Computed values

We ran optB88-vdW on monoclinic Na<sub>3</sub>WN<sub>3</sub> (Cc) (remark: doubtful: it includes the strain energy of another functional's geometry) and found that its formation energy from the elements is -0.71 eV per atom. In the lab, Na3WN3 (Cc) shows a formation enthalpy of -358.7 kJ/mol (high-temperature calorimetry). We ran DFT-PBEsol on monoclinic AlGa<sub>3</sub>P<sub>2</sub>As<sub>2</sub> (Pm) and found that its formation energy from the elements is -0.40 eV per atom. We ran SevenNet-l3i5 (machine-learned potential) on monoclinic Sc<sub>3</sub>In<sub>2</sub>N<sub>5</sub> (C2/m) and found that its formation energy from the elements is -1.03 eV per atom. When a nanosheet of rhombohedral KYF<sub>2</sub>I<sub>2</sub> (R3m) (1L nanosheet) is calculated with PBE+D3(BJ), the formation energy from the elements is -2.42 eV per atom. When orthorhombic Ag<sub>2</sub>CuSn (Pmn2<sub>1</sub>) is calculated with DFT-PBE, the formation energy from the elements is 0.04 eV per atom. We ran MACE-MPA-0+D3(BJ) (machine-learned potential) on a sheet of Ga4TeSe3 (Cm) (1 layer) and found that its formation energy from the elements is -0.46 eV per atom. We ran PBE+D3(BJ) on TiSnSe4 (C2/m) and found that its formation energy from the elements is -0.68 eV per atom. When BaSrHfZrO6 (C2/c) is calculated with MACE-MPA-0+D3(BJ) (machine-learned potential), the formation energy from the elements is -3.54 eV per atom. We ran DFT (LDA) on a nanosheet of Zn<sub>3</sub>SiGe<sub>2</sub>S<sub>9</sub> and found that its formation energy from the elements is -0.51 eV per atom. We ran DFT-PBEsol on Cs3K9Zn2Se8 (Cm) (remark: doubtful: it includes the strain energy of another functional's geometry) and found that its formation energy from the elements is -1.18 eV per atom. When monoclinic Hf<sub>2</sub>Mo<sub>2</sub>SeTe<sub>7</sub> (Pm) is calculated with rev-vdW-DF2, the formation energy from the elements is -0.50 eV per atom. We ran WC on rhombohedral Co<sub>4</sub>Ag<sub>3</sub>Pd (R-3m) (remark: doubtful: it includes the strain energy of another functional's geometry) and found that its formation energy from the elements is 0.41 eV per atom. When Ta5NbAs2P4 (Cm) is calculated with WC (remark: doubtful: it includes the strain energy of another functional's geometry), the formation energy from the elements is -0.88 eV per atom. When tetragonal SrSnPb<sub>2</sub> (P4/mmm) is calculated with SCAN (remark: doubtful: it includes the strain energy of another functional's geometry), the formation energy from the elements is -0.46 eV per atom. When monoclinic InGa<sub>2</sub>N<sub>3</sub> (Cm) is calculated with r2SCAN+D3(BJ) (remark: doubtful: it includes the strain energy of another functional's geometry), the formation energy from the elements is -0.44 eV per atom. We ran rev-vdW-DF2 on a sheet of ZrSnS2Se2 (Pm) (1 layer) (remark: doubtful: it includes the strain energy of another functional's geometry) and found that its formation energy from the elements is -0.86 eV per atom. When tetragonal GdYN<sub>2</sub> (P4/mmm) is calculated with PET-OMat-S (machine-learned potential), the formation energy from the elements is -1.71 eV per atom. We ran DFT-PBEsol on ferroelectric LiTaO3 (R3c) (remark: doubtful: it includes the strain energy of another functional's geometry) and found that its formation energy from the elements is -2.73 eV per atom. In the lab, LiTaO3 (R3c) shows a formation enthalpy of -1416 kJ/mol, or -2.935 eV/atom (rhombohedral, powder, 298 K, oxide melt solution calorimetry with thermochemical cycle). When ilmenite-type MgSnO3 (R-3) is calculated with DFT-PBEsol (remark: doubtful: it includes the strain energy of another functional's geometry), the formation energy from the elements is -2.20 eV per atom. When monoclinic InGa<sub>3</sub>P<sub>4</sub> (Cm) is calculated with PBE+D3(BJ) (remark: doubtful: it includes the strain energy of another functional's geometry), the formation energy from the elements is -0.33 eV per atom. We ran PET-OMat-S (machine-learned potential) on Co2Al3 (C2/m) and found that its formation energy from the elements is -0.37 eV per atom. We ran r2SCAN+rVV10 on NbWS2Se2 (Cm) (remark: doubtful: it includes the strain energy of another functional's geometry) and found that its formation energy from the elements is -0.91 eV per atom. When ScInAl2O6 (P-3m1) is calculated with DFT (LDA) (remark: doubtful: it includes the strain energy of another functional's geometry), the formation energy from the elements is -3.10 eV per atom. We ran DFT-PBE on rhombohedral Hf<sub>5</sub>C<sub>2</sub>N<sub>3</sub> (R-3m) and found that its formation energy from the elements is -1.44 eV per atom. We ran DFT-PBE on tetragonal BTaO<sub>4</sub> (I4<sub>1</sub>/amd) and found that its formation energy from the elements is -2.73 eV per atom. We ran rVV10 on monoclinic Cu<sub>4</sub>InGa<sub>3</sub>O<sub>8</sub> (P2/m) (remark: doubtful: it includes the strain energy of another functional's geometry) and found that its formation energy from the elements is -1.37 eV per atom. When In3Sb3SeTe2S6 (Cm) is calculated with PBE+D3, the formation energy from the elements is -0.45 eV per atom. We ran PBE+D3(BJ) on BaHgO2 (R-3m) (remark: doubtful: it includes the strain energy of another functional's geometry) and found that its formation energy from the elements is -1.67 eV per atom. We ran rVV10 on orthorhombic W<sub>3</sub>MoN<sub>4</sub> (Pmn2<sub>1</sub>) (remark: doubtful: it includes the strain energy of another functional's geometry) and found that its formation energy from the elements is -0.12 eV per atom. When hexagonal InAlTe<sub>2</sub> (P-6m2) is calculated with r2SCAN+rVV10 (remark: doubtful: it includes the strain energy of another functional's geometry), the formation energy from the elements is -0.42 eV per atom. When trigonal In<sub>2</sub>PSb (P3m1) is calculated with DFT-r2SCAN (remark: doubtful: it includes the strain energy of another functional's geometry), the formation energy from the elements is -0.23 eV per atom. When orthorhombic chromium(III) tantalate (Cmmm) is calculated with DFT-PBE (remark: doubtful: it includes the strain energy of another functional's geometry), the formation energy from the elements is -2.44 eV per atom.